Within r2SCAN, a neutral Pd-on-Sc antisite (site 2 of 2) in Sc3Pd12Sb (P4/mmm) (32-atom cell) is found to have a density of states within about 0.4 eV of the Fermi energy of 0.616 states/eV per atom.
The Sn_In defect in CrCo₂In (Fm3̄m, no. 225) (1/8 substitution) was studied in PBEsol, where its cell length a equals 5.888 Å, its average distance from the dopant site to its 8 nearest neighbors equals 2.530 Å and its change in average atomic volume equals 0.111 %.
Within vdW-DF2, MgCe2Si2 (P4/mbm) is found to have a maximum local spin moment of 0.641 μ_B. In the lab, it shows an ordered moment of 1.4 μB (for Ce, at 2 K, by neutron diffraction, on a single crystal).
Within HSE06, Zr₂TeSe (Pmc2₁, no. 26) is found to have an E_form of -1.2 eV per atom.
A neutral H interstitial in TaMoS4 (R3m) (24-atom cell) was studied in HSE06+D3(BJ), where its density of states within about 0.4 eV of the Fermi energy equals 0.192 states/eV per atom.
Within HSE06, alpha-AgGaO₂ (R3̄m, no. 166) is found to have a calculated widest band gap in the vicinity of the Fermi level of 2.029 eV and a calculated HOMO-LUMO gap of 2.029 eV. In experiments on AgGaO2 (R-3m), the band gap is 2.38 eV (α, delafossite).
Sn substituting for Nb (site 1 of 2) in Ta3Nb2V2N7 (P3m1) (25% Sn) was studied in r2SCAN+D3(BJ), where its calculated HOMO-LUMO gap equals 0.000 eV.
The (112̄0) face of KMnVF₆ (P312, no. 149) (8.2 Å thick film) was studied in r2SCAN, where its magnetic moment equals 0.8 μB per atom.
Ni2Si (P-62m) was studied in PBEsol, where its volume per atom equals 11 Å³ per atom. In the lab, Ni2Si (P63/mmc) shows a volume of 10.51 Å³/atom (diffraction).
The Te_Se defect (site 4 of 7) in Ta₂Mo₂SSe₇ (Pm, no. 6) (1/14 substitution) was studied in optB88-vdW, where its density of states within about 0.4 eV of the Fermi energy equals 0.547 states/eV per atom.
BSi₂P (I4̄2d, no. 122) was studied in r2SCAN+D4, where its calculated E_g^dir equals 0.535 eV.
A (100) film of RbCuF3 (about 12 Å thick) was studied in r2SCAN, where its calculated E_gap equals 0.0 eV.
The Pb_Nb defect (site 2 of 2) in Ta₂Nb₃VN₆ (P6̄m2, no. 187) (1/12 substitution) was studied in r2SCAN, where its cell length a equals 2.954 Å, its unit-cell edge length c equals 16.68 Å, its average distance from the dopant site to its 6 nearest neighbors equals 2.419 Å and its change in average atomic volume equals 1.824 %.
The (112̄0) face of Ba₂MgSn₆ (P3̄m1, no. 164) (6.9 Å thick film) was studied in r2SCAN+D3(BJ)-ATM, where its γ_surf equals 0.7 J/m².
The (010) face of LaCrSe₃ (Pnma, no. 62) (5.9 Å thick film) was studied in PBEsol+DMFT, where its calculated E_gap equals 0.0 eV.
La₄AsPTe₂ (Pmm2, no. 25) was studied in r2SCAN, where its B_0 equals 64 GPa.
Within SOGGA11, the Sb_As defect (site 2 of 2) in Ca₈As₅S (I4̄, no. 82) (1/10 substitution) is found to have a substitution energy of 0.5 eV.
CrPt₃ (P6₃/mmc, no. 194) was studied in HSE06, where its calculated E_gap equals 0.0 eV.
Within r2SCAN+SOC, Cl substituting for Te (site 3 of 3) in La6GeTe5 (C2/m) (1 in 15) is found to have a density of states within about 0.4 eV of the Fermi energy of 0.564 states/eV per atom.
The Ni_Ag defect in AgNCO (P2₁/m, no. 11) (1/8 substitution) was studied in rVV10, where its substitution energy equals 0.6 eV.
Within r2SCAN+D3(BJ)-ATM, Zn₈SeTe₇ (Pmm2, no. 25) is found to have an E_form of -0.6 eV per atom.
The (11-20) surface of Ni3C (P6322) (4.5 Å film) was studied in r2SCAN+rVV10 (remark: doubtful: it includes the strain energy of another functional's geometry), where its γ_surf equals 2.8 J/m².
The neutral Cu_Sc defect in CaScCu₂Ge₂ (P3̄m1, no. 164) (supercell size: 24 atoms, reference: pure elements) was studied in r2SCAN+SOC (remark: doubtful: it includes the strain energy of another functional's geometry), where its E_form equals 2.9 eV.
The neutral Nᵢ defect in Co₂NiCuAl₄ (Amm2, no. 38) (supercell of 32 atoms) was studied in r2SCAN, where its largest host-atom relaxation distance equals 0.472 Å.